{"compound": "CdAg2SnTe4", "space_group": "I-42m", "method": "HSE06 hybrid DFT", "computed Eg^dir [eV]": 0.606, "hole effective mass (harmonic mean over directions) [mₑ]": 0.171}
{"compound": "BeZnTe2", "space_group": "I-42d", "method": "evGW@r2SCAN", "computed Eg^dir [eV]": 3.086}
{"compound": "C40 CrSi2", "experiment": "smallest direct gap = 0.67 eV (optical absorption)", "method": "HSE06 hybrid DFT", "computed Eg^dir [eV]": 1.636}
{"compound": "BeZn3O4", "space_group": "I-42m", "system": "under 7.5 GPa pressure", "method": "DD-PBE0", "computed Eg^dir [eV]": 4.317}
{"compound": "ZnAlBSe4", "space_group": "I-4", "method": "OFR2", "computed Eg^dir [eV]": 2.608}
{"compound": "In2GaAlP4", "space_group": "P3m1", "system": "under 8 GPa pressure", "method": "r2SCAN+rVV10", "computed Eg^dir [eV]": 1.347}
{"compound": "Li3VO4", "space_group": "C2/m", "experiment": "Li3VO4 (Pmn21): optical gap = 3.87 eV (single crystal, UV-visible transmission edge)", "method": "HSE06 hybrid DFT", "computed Eg^dir [eV]": 2.435}
{"compound": "Hg6ZnS2Se5", "space_group": "R3m", "method": "PBE0", "computed Eg^dir [eV]": 0.645}
{"compound": "BiSb3Se4Te2", "space_group": "Pm", "method": "HISS", "computed Eg^dir [eV]": 0.998}
{"compound": "Ag2SrSnCl6", "space_group": "R3", "method": "DFT-LDA", "computed Eg^dir [eV]": 2.574}
{"compound": "ZnCd3SSe2Te", "space_group": "Cm", "system": "+2% uniaxial strain along [010]", "method": "DFT (PBEsol)", "computed Eg^dir [eV]": 0.508}
{"compound": "MgSe", "space_group": "P3m1", "experiment": "MgSe (zinc blende, F-43m): band gap = 4.05 eV (300 K)", "method": "r2SCANh", "computed Eg^dir [eV]": 3.857}
{"compound": "RbK3Zn2Se4", "space_group": "Cm", "method": "EV93", "computed Eg^dir [eV]": 2.883}
{"compound": "Sn2SeS3", "space_group": "R-3m", "system": "(0001) in-plane biaxial strain of +2.4%", "method": "HSE06 hybrid DFT", "computed Eg^dir [eV]": 1.532}
{"compound": "AcLuTe3", "space_group": "Cmcm", "method": "r2SCAN+rVV10", "computed Eg^dir [eV]": 0.980}
{"compound": "Ge2S3", "space_group": "R-3", "system": "uniaxially strained by +2% along [0001]", "method": "HSE06 hybrid DFT", "computed Eg^dir [eV]": 1.130}
{"compound": "Ga2B4N3P3", "space_group": "C222", "system": "on the lattice of Al2B4N3P3", "method": "DFT (PBEsol)", "computed Eg^dir [eV]": 0.516}
{"compound": "CsBi2F7", "space_group": "Cmmm", "method": "r2SCAN+D3(BJ)-ATM", "computed Eg^dir [eV]": 4.221}
{"compound": "K2AcLaTe4", "space_group": "P2/m", "method": "DD-r2SCANH", "computed Eg^dir [eV]": 2.991}
{"compound": "Sb2Te5", "space_group": "Fdd2", "system": "constrained to the As2Te5 lattice", "method": "r2SCAN meta-GGA", "remark": "doubtful: it relaxed to a cell whose proportions differ from the given one's by over 8%", "computed Eg^dir [eV]": 1.317}
{"compound": "MgCd2WO6", "space_group": "R3", "system": "constrained to the MgZn2WO6 lattice", "method": "GW (G0W0 from HSE06)", "computed Eg^dir [eV]": 4.949}
{"compound": "HfZrGe2O8", "space_group": "I-4m2", "system": "(100) in-plane biaxial strain of -3%", "method": "DFT-LDA", "computed Eg^dir [eV]": 4.739}
{"compound": "La2PbSnO6", "space_group": "R-3", "method": "HSE06 hybrid DFT", "computed Eg^dir [eV]": 4.011}
{"compound": "Li2SnF6", "space_group": "P-31m", "method": "RS-DDH", "computed Eg^dir [eV]": 10.46}